DFT results

orthorhombic Cs2SO4
functional: r2SCANh
calculated band gap: 6.92 eV

RbAuI3 [C2/m, #12], at the r2SCAN+rVV10 geometry
functional: QSGW
calculated band gap: 1.57 eV
experiment: band gap = 1.11 eV (distorted double perovskite, monoclinic, powder absorption spectroscopy)